tetragonal CsAuI3 (I4/mmm): calculated and measured properties

### Lattice constant a
| source | value | notes |
|---|---|---|
| DFT (r2SCAN) | 8.362 Å | calculated |
| DFT-PBE | 8.465 Å | calculated |
| lab | 8.284 Å | tetragonal distorted perovskite, powder X-ray diffraction |
| lab | 8.285 Å | tetragonal distorted perovskite, single crystal, 298 K, single-crystal X-ray diffraction |

### Volume
| source | value | notes |
|---|---|---|
| DFT-PBEsol | 39.33 Å³/atom | calculated |
| MACE-MPA-0 (machine-learned potential) | 45.66 Å³/atom | calculated |
| DFT (LDA) | 35.82 Å³/atom | calculated |
| SevenNet-l3i5 (machine-learned potential) | 44.35 Å³/atom | calculated |
| PET-OMat-S (machine-learned potential) | 45.17 Å³/atom | calculated |
| DFT-PBE | 44.84 Å³/atom | calculated |
| MACE-MPA-0+D3(BJ) (machine-learned potential) | 41.48 Å³/atom | calculated |
| hybrid DFT (HSE06) | 44.63 Å³/atom | calculated |
| PET-MAD-S 1.6 (machine-learned potential) | 41.63 Å³/atom | calculated |
| DFT (r2SCAN) | 42.8 Å³/atom | calculated |
| lab | 41.49 Å³/atom | 297 K, diffraction |

### Lattice constant c
| source | value | notes |
|---|---|---|
| DFT (r2SCAN) | 12.26 Å | calculated |
| DFT-PBE | 12.51 Å | calculated |
| lab | 12.092 Å | 297 K, diffraction |
| lab | 12.085 Å | tetragonal distorted perovskite, single crystal, 298 K, single-crystal X-ray diffraction |

### Band gap
| source | value | notes |
|---|---|---|
| PBE0@PBE | 1.70 eV | calculated |
| hybrid DFT (HSE06) | 1.06 eV | calculated |
| DFT-PBEsol | 0.70 eV | calculated |
| DFT-PBE | 0.78 eV | calculated |
| PBEsol+D3 | 0.73 eV | calculated |
| PBE+D3(BJ) | 0.70 eV | calculated |
| HSE06@PBE | 1.14 eV | calculated |
| r2SCAN+D4 | 0.81 eV | calculated |
| rSCAN | 0.76 eV | calculated |
| DFT (LDA) | 0.00 eV | calculated |
| SCAN | 0.82 eV | calculated |
| revPBE | 0.71 eV | calculated |
| DFT (r2SCAN) | 0.79 eV | calculated |
| WC | 0.72 eV | calculated |
| lab | 1.31 eV | - |
| lab | 1.06 eV | powder, optical absorption edge |